| crystal | symmetry | experimental value | functional | remark | average volume per atom [Å³ per atom] |
|---|---|---|---|---|---|
| Ge2Te5 | C2/m | - | DFT (r2SCAN) | - | 33.3 |
| cesium tetrabromomanganate(II) (Cs2MnBr4) | #139 | Cs2MnBr4 (Pnma): volume 38.27 Å³/atom (diffraction) | r2SCAN+rVV10 | not the ground state | 36.0 |
| ordered Cd0.75Zn0.25Se0.25Te0.75 | #156 | - | r2SCAN0 | - | 31.5 |
| ZnCu7 | Fm-3m | - | DFT-PBEsol | - | 11.6 |
| Bi2Ba | #227 | - | r2SCAN+SOC | - | 37.0 |
| Cs2NaZnF6 | Fm-3m | - | DFT-PBEsol | - | 16.4 |
| MnSn2TaO8 | Immm | - | MACE-MPA-0 (machine-learned potential) | - | 12.2 |
| GaNiCoTa | #111 | - | DFT-PBEsol | - | 12.8 |